First-principles data

[GGA-PBEsol] MgPdGa (space group P6̄m2, #187): lowest zone-center optical phonon frequency (negative if imaginary) = 79.04 cm-1, phonon contribution to the basal-plane electrical resistivity at 300 K = 6.661 μΩ-cm, phonon-limited resistivity along the c axis at 300 K = 16.30 μΩ-cm, electron-phonon interaction constant lambda = 0.292, electron mean free path (EMFP) at 300 K = 15.03 nm
[HSE06 hybrid DFT] Ta2Mn (space group I4/mcm): magnetization M = 0.55 μ_B/atom
[GGA-PBEsol] Ba₂InO₃Br (space group P4/nmm, #129), -2% biaxial strain in the (001) plane: static relative permittivity = 19.8
[r2SCAN meta-GGA] germanium ditelluride (space group Fdd2, #43) (remark: without LO-TO splitting): top zone-centre optical mode = 259 cm-1
[GGA-PBEsol] nickel monosilicide (space group Imma, #74), on the lattice of NiAl: density of states N(E) averaged over approximately E_F ± 0.2 eV = 0.595 states/eV per atom, mean Fermi speed = 4.245 10⁵ m/s, Drude ħω_p (rms average over x, y and z) = 5.807 eV, directionally averaged resistivity–mean free path product = 8.195 10⁻¹⁶ Ω m²; vs experiment: unstrained NiSi (Pnma): plasma energy = 3.8 eV (Drude fit to optical constants)
[HSE06 hybrid DFT] Rb2YSbTe4 (space group P2/m): calculated VBM–CBM gap = 1.72 eV
[r²SCAN+D3(BJ)-ATM] FrCs₃I₄ (space group Cmmm, #65): electron effective mass = 0.35 m₀
[OFR2] PdNiAuIn (space group Pmmm, #47), -1% biaxial strain in the (001) plane (remark: doubtful): mean Fermi speed = 4.066 10⁵ m/s
[rSCAN] PtAlO₄ (space group Cmmm, #65): density of states N(E) averaged over approximately E_F ± 0.2 eV = 0.417 states/eV per atom
[r2SCAN meta-GGA] NbIrCo (space group P6₃/mmc, #194), +1.2% uniaxial strain along [11-20]: average lateral strain = -0.343 %
[r2SCAN meta-GGA] δ-hafnium(III) nitride, +1.6% uniaxial strain along [111]: density of states N(E) averaged over approximately E_F ± 0.2 eV = 0.298 states/eV per atom, mean Fermi speed = 10.95 10⁵ m/s, ω_p (basal plane) = 9.170 eV, unscreened plasma frequency along c = 9.248 eV, directionally averaged resistivity–mean free path product = 6.746 10⁻¹⁶ Ω m², ρλ perpendicular to the c-axis = 6.832 10⁻¹⁶ Ω m²; vs experiment: HfN (Fm-3m): plasma energy = 7.3 eV (film, 295 K, Drude-Lorentz fit to published optical spectra), plasma energy = 8.09 eV (film, 295 K, Drude-Lorentz fit to published optical spectra)
[HSE06+D3(BJ)] Sn₂TiS₃Se₃ (space group P3m1, #156): calculated min. direct gap = 1.066 eV, harmonic mean of the directional hole effective masses = 0.252 m₀, shear modulus (VRH average) = 28.26 GPa, E_Hill = 69.79 GPa, single-crystal elastic constant C11 = 140.0 GPa, single-crystal elastic constant C12 = 34.17 GPa
[optB88-vdW] InRhPdZn (space group F4̄3m, #216): density of states N(E) averaged over approximately E_F ± 0.2 eV = 0.507 states/eV per atom, mean Fermi speed = 5.283 10⁵ m/s
[optB88-vdW] CrHfWN₃ (space group P3m1, #156), on the lattice of CrTiWN3: calculated VBM–CBM gap = 0.00 eV
[rMS-RPBEl] wolfram (space group Pm3̄n, #223), -1.2% biaxial strain in the (110) plane: density of states N(E) averaged over approximately E_F ± 0.2 eV = 0.302 states/eV per atom
[r²SCAN+D3(BJ)] Na2CuAs (space group Cmcm): V/N = 20.0 Å³/atom